formula  symmetry  case  theory  remark  result  experiment
orthorhombic Al3Ga2N5  Imm2, No. 44  germanium on the gallium site, 1-in-10 replacement  hybrid DFT (HSE06)  -  calculated widest DOS gap near the Fermi level E_F 4.231 eV; calculated energy separation between the highest filled and lowest empty states 0.000 eV  Al0.6Ga0.4N (alloy, wurtzite, P63mc): band gap = 4.72 eV (film, 295 K, optical transmission)
tetragonal Cu5Pd2Rh  I4/mmm, No. 139  neutral rhodium on the palladium site, 32-atom simulation cell  HSE12s  -  DOS within ~0.4 eV of E_F 0.399 states/eV per atom  -
orthorhombic AgNbO7Se2  Cmcm, No. 63  bismuth on the selenium site, 1-in-8 replacement  SOGGA  -  net μ_spin per cell 1 μB; largest local magnetic moment (spin contribution) 0.235 μB  -
(100) monoclinic B2NiRh3 surface  C2/m, No. 12  5.5-Å-thick slab  hybrid DFT (HSE06)  -  E_vac − E_F 4.67 eV  -
hexagonal Ni7Ta  P-6m2, No. 187  -  r2SCAN+SOC  -  DOS within ~0.4 eV of E_F 1.403 states/eV per atom  -
CdInAlSe4  I-4  S substituting for Se, 1 in 20  r2SCAN+D3(BJ)  -  calculated widest DOS gap near the Fermi level E_F 1.936 eV; calculated energy separation between the highest filled and lowest empty states 1.936 eV  -
hexagonal FeNi  P63/mmc, No. 194  platinum on the nickel site, 1-in-18 replacement  BEEF-vdW  doubtful  net μ_spin per cell 57.58 μB  -
monoclinic H3LiO2  C2/m, No. 12  neutral vacant hydrogen site (site 2 of 2), 48-atom simulation cell  HSE06+D3  -  calculated widest DOS gap near the Fermi level E_F 3.698 eV; calculated energy separation between the highest filled and lowest empty states 3.167 eV; net μ_spin per cell 1 μB  -
monoclinic BaIrO4PtS2  C2, No. 5  -  SevenNet-0 (machine-learned potential)  -  Voigt–Reuss–Hill shear modulus 19.37 GPa; Hill-averaged Young's modulus 52.70 GPa; max. Γ phonon freq. (computed cell) 589.0 cm-1; Poisson's ratio from the Hill-averaged bulk and shear moduli 0.360; longitudinal sound velocity v_l (polycrystalline) 3.633 km s⁻¹; transverse acoustic velocity v_T in polycrystalline form 1.699 km s⁻¹  -
zinc-blende aluminum phosphide  F-43m, No. 216  vanadium on the aluminum site, 1-in-27 replacement  PBEsol+SOC  -  net μ_spin per cell 1.999 μB; largest local magnetic moment (spin contribution) 1.776 μB; highest atom-resolved orbital moment m_L in absolute value 0.038 μB  -
Hf3S2SeTe3  -  neutral vacant selenium site in a sheet, 36-atom simulation cell  HSE12  doubtful: the k-mesh, or the interpolation on it, may be too coarse  ionization potential (IP) 4.53 eV  -
monoclinic MnPd4Pt  C2/m, No. 12  -  DFT-PBEsol  not the ground state  DOS within ~0.4 eV of E_F 1.117 states/eV per atom; spin polarization ratio near the Fermi energy 22.01 %; Voigt–Reuss–Hill shear modulus 65.33 GPa; Hill-averaged Young's modulus 176.7 GPa; max. Γ phonon freq. (computed cell) 230.7 cm-1; largest local magnetic moment (spin contribution) 3.939 μB  -